Calculated properties

Formula; Symmetry; System; Functional; Result; experiment
defect chalcopyrite In2HgSe4; -; under biaxial strain of -0.75% in the (001) plane; DFT-PBE; mean atomic volume 30.3 Å^3/atom; unstrained In2HgSe4 (I-4): volume = 28.00 Å³/atom (diffraction)
TaPt3SSe7; P3m1; -; DFT-PBE; calculated Eg 0.00 eV; -
ordered Sn0.25Ge0.75O2; P2; +1% strain applied along the [001] axis; DFT-PBEsol; "strain energy per atom 0.857 meV atom⁻¹; uniaxial tensile stress (negative in compression) 2.983 GPa"; -
AgLi7O4; P-43m; lattice fixed to that of NaLi7O4; rSCAN; electron effective mass 0.59 m_e; -